Crystal; Space group; Case; lab value; Functional; Remark; Result
wurtzite beryllium oxide; P6_3mc, hexagonal; +1.2% biaxial strain in the (0001) plane; -; PBE; -; "energy relative to the unstrained structure 2.931 meV atom⁻¹; average in-plane stress (tensile positive) 5.837 GPa"
C; Fd-3m; -; smallest direct gap = 7.12 eV (diamond, natural diamond, onset of direct absorption, optical absorption); GW (G0W0@PBE); -; calculated direct band gap 7.321 eV
monoclinic Bi3N8V3; Pm, monoclinic; -0.8% uniaxial strain along [100]; -; PBE; -; average volume per atom 17 A^3/atom
trigonal S2Se2TiV; P3m1, trigonal; -; -; PBE; doubtful; "electronic density of states near the Fermi level (within about 0.2 eV) 0.276 states/eV per atom; spin polarisation near the Fermi level -33.86 %"
orthorhombic O4TiV; Cmmm, orthorhombic; -0.75% biaxial strain in the (100) plane; -; PBE; -; "electronic density of states near the Fermi level (within about 0.2 eV) 0.472 states/eV per atom; spin polarisation near the Fermi level 99.37 %; largest atomic spin magnetic moment 0.948 Bohr magnetons; energy relative to the unstrained structure 2.252 meV atom⁻¹; average in-plane stress (tensile positive) -4.324 GPa"
cubic scandium nitride; -; -; bulk modulus = 221 GPa (powder, synchrotron XRD in a diamond anvil cell to 53.9 GPa); PBE; -; B0 201 GPa
monoclinic GeSeSnTe; Pm, monoclinic; +5.4% shear strain between [100] and [010]; -; GW (G0W0@PBEsol); -; calculated direct band gap 0.836 eV
trigonal AlB5N6; P3m1, trigonal; +1% uniaxial strain along [1-100]; -; GFN1-xTB (tight binding); -; "energy relative to the unstrained structure 1.283 meV atom⁻¹; stress along the uniaxial loading direction (positive for tension) 6.061 GPa"
trigonal Ge4Pb3Si; P3m1, trigonal; -; -; PBEsol; -; formation energy per atom 0.3 eV atom⁻¹
orthorhombic Ag3Al4La2Ni3; Amm2, orthorhombic; -; -; PBE; -; formation energy per atom -0.4 eV atom⁻¹
B2 MnNi; Pm-3m, cubic; -; -; PBE; -; "electronic density of states near the Fermi level (within about 0.2 eV) 0.741 states/eV per atom; average Fermi velocity 3.391 10⁵ m/s; spin polarisation near the Fermi level -60.53 %; largest atomic spin magnetic moment 3.461 Bohr magnetons"
cubic GeN8PbSi4; F-43m, cubic; -; -; GFN1-xTB (tight binding); -; lowest zone-centre optic mode frequency (negative when imaginary) 146.3 cm^-1